DFT results

| Formula | Space group | System | Functional | Remark | Result | measured |
|---|---|---|---|---|---|---|
| SnNbS2Se2 | P-6m2 | pressure: 1 GPa | rVV10 | - | lowest optical phonon at the zone centre (negative if imaginary) 27.24 cm⁻¹ | - |
| LuSi2TaO8 | I-4m2 | - | WC | - | computed smallest direct gap 3.644 eV | - |
| Al2Y3La3C2 | Fmmm | - | PET-OMat-S (machine-learned potential) | doubtful: the cell and its end members may not have kept one structure | energy of mixing from Y3AlC and La3AlC in the Pm-3m structure 35.57 meV/atom | - |
| Cu2BeCl4 | I-42m | - | DSH | - | computed band gap 6.2 eV | - |
| Pb2AuNi | P-3m1 | -2.4% (10-10) biaxial strain | N12-SX | - | computed band gap 0.0 eV | - |
| Ca6LaSr3Ba2 | I4mm | - | HSE12s | - | computed band gap 0.0 eV | - |
| Cs2BiOF5 | I4mm | - | HSE | - | computed band gap 3.9 eV | - |
| TaMo5 | Cmmm | at 10 GPa | r2SCAN+D3(BJ)-ATM | - | volume 15 Å³ per atom | - |
| WSnSSe3 | P3m1 | - | r2SCAN+rVV10 | - | density 7.088 g/cm³; mean distance to the nearest neighbour 2.589 Å; lattice constant a 3.486 Å; lattice constant c 12.72 Å; mean distance from the Sn site to its 6 nearest neighbours 2.621 Å | - |
| Ga5PdLa | P4/mmm | - | HSE | doubtful: it includes the strain energy of another functional's geometry | formation energy -0.6 eV per atom | - |
| GaAl3AsSb3 | R3m | +3% uniaxial strain along [1-100] | r²SCAN | - | energy relative to the unstrained cell 6.969 meV/atom; uniaxial stress, positive in tension 2.697 GPa | - |
| AlCuSi2O6 | R32 | - | r²SCAN | - | computed smallest direct gap 1.693 eV | - |
| orthorhombic WP2 | - | strained +4.5% in shear between [010] and [100] | HSE | - | computed band gap 0.0 eV | unstrained WP2 (Cmc21): band gap = 0 eV (a metal, no gap) |
| SnMgGe2O6 | R3 | - | LDA | doubtful: it relaxed to a cell whose proportions differ from the given one's by over 8% | formation energy -2.1 eV per atom | - |
| wurtzite ZnO | P63mc | -1% biaxial strain in the (10-10) plane | PET-OMAD-S (machine-learned potential) | - | lowest optical phonon at the zone centre (negative if imaginary) 83.59 cm⁻¹ | - |
| PdMgO3 | R-3 | - | GGA-PBEsol | without LO-TO splitting | highest zone-center phonon frequency 647 cm⁻¹ | - |
| ordered W0.5Mo0.5Ge2 | C2/m | - | GGA-PBEsol | without LO-TO splitting | highest zone-center phonon frequency 268 cm⁻¹ | - |
| In2FeZr6 | P-62m | - | GGA-PBEsol | - | elastic constant C33 159.4 GPa; elastic constant C44 39.42 GPa; Poisson's ratio (Hill average) 0.331; longitudinal speed of sound in a polycrystal 4.650 km/s; transverse speed of sound in a polycrystal 2.336 km/s; elastic Debye temperature 283.9 K | - |
| Al2Co3V | P4/mmm | uniaxial strain ∥ [001]: +2.4%, transverse dimensions constant | r²SCAN | - | net magnetic moment 0.4 μB per atom | - |
| Co2Ti2Y | Fmmm | - | r²SCAN | - | density of states within about 0.4 eV of the Fermi level 0.788 states/eV per atom | - |
| Cd2Sn2AsSb3 | C2 | +3% uniaxial strain along [100], other dimensions held | r²SCAN | - | energy relative to the unstrained cell 6.421 meV/atom; uniaxial stress, positive in tension 2.023 GPa | - |
| InGa3As2Bi2 | Amm2 | - | GGA-PBEsol | - | volume 28 Å³ per atom | - |
| ordered GaP0.5As0.5 | C2/m | - | GGA-PBEsol | - | lowest optical phonon at the zone centre (negative if imaginary) 54.70 cm⁻¹; mean lattice thermal conductivity at 300 K 23.10 W/(m K); mean lattice thermal conductivity at 300 K with a single isotope of each element 23.48 W/(m K) | GaP0.5As0.5 (alloy, F-43m): thermal conductivity = 0.14 W/(cm K), or 14 W/(m K) (polycrystal, 273 K, Te-, Se- or Si-doped, n = 2-4e18 cm-3) |
| BiLu2SbO8 | C2 | - | SevenNet-l3i5 (machine-learned potential) | - | bulk modulus 132 GPa | - |